With LDA, we obtain for tetragonal Rh$_4$ZrMg$_2$Ge (P4/mmm) an energy of formation of -0.74 eV per atom.
With PET-OMAD-S (machine-learned potential), we obtain for orthorhombic Ga$_3$NPAs (Imm2) a volume of 17.6 Å³ per atom.
With PET-OMAD-S (machine-learned potential), we obtain for monoclinic ordered CuIn$_{0.5}$Al$_{0.5}$O$_2$ (C2/m) a lowest optical phonon at the zone centre (negative if imaginary) of 96.96 cm⁻¹, a mean lattice thermal conductivity at 300 K of 13.61 W/(m K) and a mean lattice thermal conductivity at 300 K with a single isotope of each element of 13.70 W/(m K).
Calculations on Ga2AlAs3 (I-4m2) with r²SCAN yield a density of 4.750 g/cm³, a mean distance to the nearest neighbour of 2.454 Å, a lattice constant a of 4.012 Å, a lattice constant c of 16.99 Å and a mean distance from the As site to its 4 nearest neighbours of 2.456 Å.
Calculations on rhombohedral BiCa$_2$I (R-3m) with r²SCAN yield a mean electron mass of 0.41 electron masses.
Measurements on CaTiF6 (R-3m) find a volume of 16.99 Å³/atom (diffraction). With PBEsol, we obtain for CaTiF6 (Fm-3m) a volume of 17.4 Å³ per atom.
With r²SCAN, we obtain for monoclinic Cd$_5$ZnMgTe$_7$ (Cm) a bulk modulus of 41 GPa.
With PBEsol, we obtain for orthorhombic TiW$_4$Ta$_3$ (Pmm2) a resistivity at 300 K of 81.7 μΩ cm.
Calculations on Cd3In2GaP3Se3 (Cm) (at 3 GPa) with LDA yield a volume of 24.1 Å³ per atom.
With LDA, we obtain for hexagonal Al$_2$Ag$_3$Cd$_3$ (P-62m) a density of states within about 0.2 eV of the Fermi level of 0.296 states/eV per atom.
With r2SCAN+rVV10, we obtain for Ru3Cu2Ag (P3m1) a net moment of 0.20 μB per atom.
With SCAN+rVV10, we obtain for trigonal SnHf$_2$S$_4$Se$_2$ (P-3m1) (+1.8% shear strain between [0001] and [1-100]) a calculated band gap of 0.71 eV.
With PET-OMAD-S (machine-learned potential), we obtain for cubic Pb$_3$SrS$_4$ (Pm-3m) a shear modulus (Hill average) of 27.15 GPa, a Young's modulus (Hill average) of 69.70 GPa, a highest zone-centre vibration of the computed cell of 204.4 cm⁻¹, an energy of mixing from PbS and SrS in the Fm-3m structure of -14.02 meV/atom, a Poisson's ratio (Hill average) of 0.283 and a longitudinal speed of sound in a polycrystal of 3.663 km/s.
With PBEsol, we obtain for K2Rb2SSe (P4mm) a volume of 35.2 Å³ per atom.
With r²SCAN, we obtain for rhombohedral Au$_5$Pt$_3$ (R-3m) (remark: doubtful: two programs disagree under PBEsol) a mean distance to the nearest neighbour of 2.838 Å and a lattice constant c of 14.28 Å.
Calculations on L12 Pd3Sn (Pm-3m) with PET-OMat-S (machine-learned potential) yield a lowest optical phonon at the zone centre (negative if imaginary) of 105.4 cm⁻¹.
With HSE06, we obtain for ScGaCo2 (I4/mmm) a density of states within about 0.4 eV of the Fermi level of 0.172 states/eV per atom.
Calculations on rhombohedral Rh$_3$Hf (R-3m) with PBEsol+DMFT yield a largest lasting moment of a d shell in the paramagnet of 0.070 μB, a largest instantaneous moment of a d shell of 1.250 μB and a mass enhancement of the quasiparticles of 1.121.
With PBEsol, we obtain for rhombohedral SnCdBr$_6$ (R-3) (remark: doubtful) a mean electronic relative permittivity of 5.760 and a long-wavelength refractive index (mean over directions) of 2.400.
With PBEsol, we obtain for tetragonal MgKBN$_2$ (I-4m2) a density of 1.859 g/cm³, a mean distance to the nearest neighbour of 1.779 Å, a lattice constant a of 4.500 Å, a lattice constant c of 9.019 Å and a mean distance from the K site to its 4 nearest neighbours of 2.426 Å.
With PET-MAD-S 1.6 (machine-learned potential), we obtain for tetragonal GaRh$_2$V (P4/mmm) a bulk modulus of 202 GPa.
Measurements on AlN (F-43m) find a = 4.38 Å (zincblende). Measurements on AlN (hexagonal, P63mc) find a density of 3.28 g/cm³. With r²SCAN, we obtain for cubic AlN (F-43m) a lattice constant a of 4.370 Å, a density of 3.262 g/cm³, a mean distance to the nearest neighbour of 1.892 Å and a mean distance from N to its 4 nearest neighbours of 1.892 Å.
Calculations on TiPt4 (I4/m) with SevenNet-l3i5 (machine-learned potential) yield a bulk modulus of 231 GPa.
With r²SCAN, we obtain for rhombohedral Ti$_2$HfC$_2$ (R-3m) a resistivity times mean free path, ρλ (along c) of 21.67 10⁻¹⁶ Ω m².
Calculations on rhombohedral CuK$_5$Sb$_2$ (R-3m) with CAM-B3LYP yield a calculated smallest direct gap of 3.971 eV.
Calculations on tetragonal AuRbH$_3$ (I4/mmm) with HSE06+BSE yield a binding energy of the lowest direct exciton of 0.416 eV, an energy of the lowest bright exciton of 2.769 eV and a refractive index at 589 nm with excitons of 2.858.
With GFN1-xTB (tight binding), we obtain for tetragonal BP (P4$_2$/mnm) a lowest optical phonon at the zone centre (negative if imaginary) of 70.08 cm⁻¹.
Calculations on hexagonal close-packed Zn with optB88-vdW yield a resistivity times mean free path, ρλ (along c) of 6.621 10⁻¹⁶ Ω m².
Calculations on BeZn3Te4 (I-42m) (+2% biaxial strain in the (001) plane) with PBEsol yield a static permittivity of 11.1.
As measured, unstrained MnAlGe (Cu2Sb type, P4/nmm) has an ordered moment of 1.7 μB (for Mn, M(I) site). Calculations on Cu2Sb-type MnAlGe (P4/nmm) (+1% uniaxial strain along [001]) with AM05 yield a density of states within about 0.2 eV of the Fermi level of 0.439 states/eV per atom, a spin polarisation near the Fermi level of 6.79 % and a largest spin moment on one atom of 2.182 μB.
Calculations on tetragonal Cu$_4$MgP$_2$ (P4$_2$/mnm) (-1.6% biaxial strain in the (001) plane) with PBEsol yield a volume of 13.1 Å³ per atom.
Calculations on MgZn5Se2Te4 (P3m1) with PET-OMAD-S (machine-learned potential) yield a volume of 26.8 Å³ per atom.